Simulation summary

When ReMn5Pt2 [Amm2] (under uniaxial strain of -0.8% in the [001] direction) is calculated with PBEsol (remark: doubtful), the DOS within ~0.2 eV of EF is 0.546 states/eV per atom.
When Si3N4 (P31c) is measured, the volume is 10.49 Å³/atom (diffraction). We ran GFN1-xTB (tight binding) on α-Si3N4 [P31c] and found that its average volume per atom is 11.4 Å^3/atom.
Experiment gives GeZn2O4 (R-3) a volume of 13.41 Å³/atom (diffraction). When GeZn2O4 [I-42m] is calculated with PET-OMat-S (machine-learned potential), the average volume per atom is 13.7 Å^3/atom.
We ran PBEsol on a sheet of ZrTi3Te4P2 and found that its work function φ is 5.04 eV.
When WMoS4 [R3m] ((0001)-plane biaxial strain: -1.2%) is calculated with MACE-MPA-0+D3(BJ) (machine-learned potential), the average volume per atom is 17.3 Å^3/atom.
When InGa2N3 [I-4m2] (under uniaxial strain of -2% in the [001] direction) is calculated with PBEsol, the cell length a is 3.308 angstrom, the lattice parameter c is 13.79 angstrom, the density is 6.521 g/cc, the average nearest-neighbor distance is 1.988 angstrom, the distance from nitrogen to the closest atom in its first coordination shell is 1.958 angstrom and the distance from nitrogen to the furthest atom in its first coordination sphere is 2.128 angstrom.
We ran r2SCAN on LaTaO4 [P2/c] and found that its elastic Debye temperature θD is 397.7 K.
We ran PBE+D3(BJ) on TaSn2Se6 [P-3m1] and found that its DOS within ~0.2 eV of EF is 0.267 states/eV per atom.
Measurements on V2O5 (orthorhombic alpha-V2O5, Pmmn) find an optical gap of 2.47 eV (powder, UV-Vis absorption). We ran r2SCAN0 on V2O5 [Pbam] and found that its calculated Eg is 3.43 eV.
We ran HSE03 on Mg2TiSiO6 [R3] and found that its calculated Eg is 4.99 eV.
We ran PBEsol on CdSeO3 [Pnma] (+2.4% biaxial strain in the (010) plane, other dimensions held) and found that its energy difference ΔE with respect to the unstrained lattice is 8.162 meV per atom and its average in-plane stress (tensile positive) is 4.032 GPa.
We ran SevenNet-l3i5+D3(BJ) (machine-learned potential) on Al3NP2 [P3m1] (remark: without LO-TO splitting) and found that its highest Γ-point phonon frequency is 622 cm-1.
When SnGeSiN4 [Pm] ((100)-plane biaxial strain: -2.4%) is calculated with PBEsol, the CBM effective mass is 0.31 m_0.
We ran optB88-vdW on HfCoB [P-62m] and found that its DOS within ~0.2 eV of EF is 0.378 states/eV per atom.
We ran WC on Hf3Ta5N8 [Pmm2] and found that its DOS within ~0.4 eV of EF is 0.276 states/eV per atom.
We ran optB88-vdW on Cr2OSeI2 [Pmm2] and found that its net spin moment is 1.00 Bohr magnetons per atom.
When Sb2Se [P4/nmm] is calculated with PBE+D3(BJ) (remark: without LO-TO splitting), the highest Γ-point phonon frequency is 148 cm-1.
When In5PAsSb3 [R3m] is calculated with PBEsol, the cell length a is 4.459 angstrom, the lattice parameter c is 54.73 angstrom, the density is 5.525 g/cc and the average nearest-neighbor distance is 2.683 angstrom.
We ran SCAN on SnPbGe2 [P-4m2] and found that its average volume per atom is 29.8 Å^3/atom.
We ran LDA on Co2PGe [P-6m2] and found that its E_f is -0.41 eV/atom.
We ran MACE-MPA-0 (machine-learned potential) on BaAl2SnO6 [R32] (under an applied pressure of 4.5 GPa) and found that its average volume per atom is 11.3 Å^3/atom.
When SrLaFe3O7 [Cmm2] is calculated with r2SCAN, the net spin moment is 0.42 Bohr magnetons per atom.
When Ga2TeSe [R3m] is calculated with PBE+D3(BJ), the Voigt–Reuss–Hill shear modulus is 17.67 GPa, the aggregate Young's modulus Y (VRH) is 44.18 GPa, the second-order elastic constant C11 is 79.64 GPa, the second-order elastic constant C12 is 20.11 GPa and the second-order elastic constant C13 is 12.79 GPa.
We ran r2SCAN on LaC6 [Pm-3m] (same cell size and shape as LaB6) and found that its average nearest-neighbor distance is 1.548 angstrom and its average nearest-neighbor distance at the 5-coordinate C site is 1.872 angstrom.